According to a Pourbaix diagram (r2SCAN+rVV10, with tabulated energies of ions and oxides), Mo3Se3S (R-3) has a fraction of atoms, not counting oxygen and hydrogen, that pass into solution or the gas phase at pH 0 and a potential of 0 V of 14 %, a volume of O-bearing solid corrosion products normalized to the volume of material consumed (pH 0, 0 V) of 0.0 and a thermodynamic driving force for aqueous decomposition at pH 0 and a potential of 0 V of 0.29 eV atom⁻¹.
At the HSE level, tetragonal calcium metasilicate perovskite (I4/mcm) shows a theoretical E_gap of 5.98 eV.
At the r²SCAN level, AgTe3 (P21/c) shows a density of 6.37 g/cc, an energy relative to the most stable decomposition products of 54 meV/atom, an atomization energy per atom of 2.40 eV atom⁻¹ and a DOS(EF) of 0.05 per eV per atom.
At the r²SCAN level, double perovskite Mn2FeReO6 shows a largest local moment of 4.07 μB, a saturation magnetization of 0.34 T, a magnitude of the spin polarization at the Fermi level of 100 % and an energetic preference for ferromagnetism over the lowest-lying alternative ordering of -24 meV per magnetic atom. Experimentally, it has an ordered moment of 4.86 μB (for Fe, 1.5 K, neutron powder diffraction) and a saturation moment per atom of 0.5 μB (magnetisation).
At the r²SCAN level, barium diselenide (BaSe2) (C2/c) shows a formation energy per atom of -1.63 eV atom⁻¹.
At the HSE level, yttrium oxysulphide (Y2O2S) (Amm2) shows a theoretical minimum direct band gap of 4.16 eV.
According to r²SCAN, lithium lanthanum orthosilicate (LiLaSiO4) (Pna21) has a density of 4.54 g/cc, an energy relative to the most stable decomposition products of 5 meV/atom and an atomization energy per atom of 6.30 eV atom⁻¹.
According to r2SCAN+rVV10, Ir2S2BrCl (Pmm2) has a density of 7.48 g/cc, an energy relative to the most stable decomposition products of 22 meV/atom and an atomization energy per atom of 4.55 eV atom⁻¹.